ZrTi2SnS8 [C2/m], +4.5% shear strain between [010] and [001] / DFT-r2SCAN / mean nearest-neighbor separation 2.461 Å / minimum distance from S to its nearest neighbors 2.435 Å / largest S–ligand distance in the first coordination shell 2.592 Å
BaLiSi [#194] / MACE-MPA-0 (machine-learned potential) (remark: without LO-TO splitting) / highest optical phonon frequency at Γ 289 cm^-1
Zr$_2$WAl$_2$ [#127] / LDA+SOC / average volume per atom 17.7 Å3/atom
LiMgFeO$_3$ [#44] / rigid-ion Morse (force field) / average volume per atom 8.8 Å3/atom
MnCoSn$_2$ [#191], magnetic ordering: UUD / DFT (LDA) / magnetic moment per atom 0.09 μB per atom
Ni$_2$CuSn [#225], +2% axial strain in the [110] direction / DFT-PBEsol / average volume per atom 12.8 Å3/atom; vs expt.: unstrained Ni2CuSn (Fm-3m): volume 13.05 Å³/atom (diffraction)
Ru$_2$AgCu$_4$ [#160] / DFT-r2SCAN / unit-cell parameter a 2.642 Å / lattice parameter c 45.47 Å / D$_{calc}$ 10.22 g/cc / mean nearest-neighbor separation 2.566 Å / minimum distance from Ru to its nearest neighbors 2.616 Å / largest Ru–ligand distance in the first coordination shell 2.899 Å
Ga$_4$Al$_4$P$_5$As$_3$ [#25] / DFT-r2SCAN / formation enthalpy -0.59 eV atom⁻¹
rhombohedral S [#148], -2.25% isotropic strain within the (11$\bar{2}$0) plane / r2SCAN+rVV10 / average volume per atom 22.3 Å3/atom; vs expt.: unstrained S (R-3): volume 24.10 Å³/atom (diffraction)
IrCo$_2$ [#164], +0.8% isotropic strain within the (0001) plane / r2SCAN+rVV10 / density of states N(E) averaged over approximately E$_F$ ± 0.4 eV 1.114 states/eV per atom / largest atomic spin magnetic moment 1.921 μB
CsBrF6 [R-3m] / RPA@r2SCAN (remark: doubtful: it includes the strain energy of another functional's geometry) / formation enthalpy -1.41 eV atom⁻¹
ZnCuAl$_4$O$_8$ [#216], under an applied pressure of 2 GPa / mBEEF / density of states N(E) averaged over approximately E$_F$ ± 0.4 eV 0.223 states/eV per atom / degree of spin polarisation around E$_F$ -97.60 % / largest atomic spin magnetic moment 0.653 μB
RbLiTiF$_6$ [#149] / DFT-PBEsol / bulk modulus K 28 GPa
Rh$_2$Al$_3$In$_3$ [#26], under an applied pressure of 4 GPa / DFT-PBEsol / calculated energy gap 0.00 eV
Cs2Hg2S3 [C2/m] / DFT-PBEsol / average volume per atom 31.1 Å3/atom
Zr$_2$SnSSe$_5$ [#8] / DFT-r2SCAN (remark: doubtful: it includes the strain energy of another functional's geometry) / formation enthalpy -1.17 eV atom⁻¹